* Pr2Ti2O5S2 [I4/mmm]: mBEEF maximum local spin moment 1.917 μ_B
* Ni1 Pt6 Ru1 [P4/mmm, No. 123], on the lattice of RuIr6Ni: LDA (VWN) (remark: doubtful) maximum local spin moment 0.000 μ_B
* In1 Ir1 O6 Sr2 [C2/m, No. 12]: HSE06 maximum local spin moment 1.277 μ_B
* NpSi2 [C2/c], +4.5% biaxial strain in the (001) plane, other dimensions held: LDA (remark: doubtful: the result may have an error that comes from the set-up or the analysis) maximum local spin moment 3.482 μ_B
* C30H15IN9 [P1, No. 1], at 4 GPa: HSE06+D3(BJ) (remark: doubtful: a missing or small moment may come from starting with too little spin, or none) maximum local spin moment 0.000 μ_B
* oxygen (O) [P42/mnm, No. 136], at 3 GPa: LDA maximum local spin moment 0.625 μ_B
* Mn1 Pt1 Se4 [C2/m, No. 12]: MS2 maximum local spin moment 3.109 μ_B
* Cs4 Ir1 S4 [C2/m, No. 12]: revPBE0 (remark: not the ground state) maximum local spin moment 1.496 μ_B
* Al1 Fe1 Se4 Sr1 [P4/nbm, No. 125], at 1 GPa: rSCAN maximum local spin moment 3.736 μ_B
* Cl7 Fe1 Te1 [P1, No. 1]: LDA maximum local spin moment 3.598 μ_B
* copper(II) tantalate (CuTa2O6) [P42/mnm, No. 136], -4.5% uniaxial strain along [110]: r2SCAN maximum local spin moment 0.728 μ_B, strain energy 10.02 meV atom⁻¹, tension-positive uniaxial stress -10.14 GPa
* CrS2 [Fd-3m]: HSE06 maximum local spin moment 2.929 μ_B
* Cu2 Ni1 O4 Sn1 [P2/m, No. 10], spins 90° spiral: AM05+U maximum local spin moment 1.764 μ_B, ΔE with respect to the FM-start solution -2.128 meV per Ni atom
* rambergite (manganese sulfide): mBEEF (remark: not the ground state) maximum local spin moment 4.520 μ_B; vs measured: ordered moment = 5 μB (wurtzite, for Mn)
* Ba6 Ni5 O15 [R32, No. 155], +1% biaxial strain in the (10-10) plane: AK13 maximum local spin moment 1.608 μ_B
* eriochalcite (H4CuO2Cl2), at 5 GPa: HSE06+D3(BJ) maximum local spin moment 0.734 μ_B
* Ba1 O6 Os1 Sb1 [P312, No. 149]: HSE12s maximum local spin moment 2.293 μ_B
* MnBAsO [Pmc21]: PBEsol maximum local spin moment 3.447 μ_B
* Fe3 O7 P1 [R3m, No. 160], on the lattice of Ni3PO7: r2SCAN maximum local spin moment 4.158 μ_B; vs measured: unstrained Fe3 O7 P1 (rhombohedral, R3m): ordered moment = 4.14 μB (for Fe, neutron powder diffraction)
* B2 Co1 O6 Sr2 [C2/m, No. 12]: TPSS maximum local spin moment 2.644 μ_B
* Al1 B2 Er1 O6 [R-3, No. 148]: HSE06 maximum local spin moment 2.952 μ_B
* Au2 Mn1 Sn1 [Fm-3m, No. 225]: r2SCAN maximum local spin moment 4.221 μ_B
* Ba1 C2 Co1 O6 [R-3m, No. 166], spins ferromagnetic: HSE06 maximum local spin moment 2.731 μ_B
* MgMnCl4 [P2/m]: HSE06 maximum local spin moment 4.569 μ_B
* C18H19Br2FeN6O3S2 [Cc]: HSE06 maximum local spin moment 4.020 μ_B
* YTiF6 [Fm-3m], -0.5% biaxial strain in the (110) plane: HSE06 maximum local spin moment 0.905 μ_B
* Ba1 Fe1 O6 Se1 [P312, No. 149], on the lattice of BaFeTeO6: M08-SO maximum local spin moment 2.516 μ_B
* B2 Ni1 O6 Si1 [R-3, No. 148]: HSE06 maximum local spin moment 1.758 μ_B
* F6 Sr1 V1 [R-3m, No. 166], on the lattice of BaVF6: r2SCAN maximum local spin moment 0.968 μ_B
* 2H delafossite cuprous chromite, spins parallel: r2SCAN maximum local spin moment 2.752 μ_B; vs measured: CuCrO2 (R-3m): ordered moment = 2.8 μB (for Cr, give or take 0.2, the largest moment of an elliptical helix, at 5 K, by neutron diffraction, on a single crystal)
* Cs1 Gd1 S2 [R-3m, No. 166]: r2SCAN maximum local spin moment 6.768 μ_B
* Au1 Cu1 Fe2 O4 [P-6m2, No. 187], +2.4% biaxial strain in the (0001) plane: r2SCAN maximum local spin moment 4.114 μ_B, mean in-plane normal stress in the tension-positive convention 5.311 GPa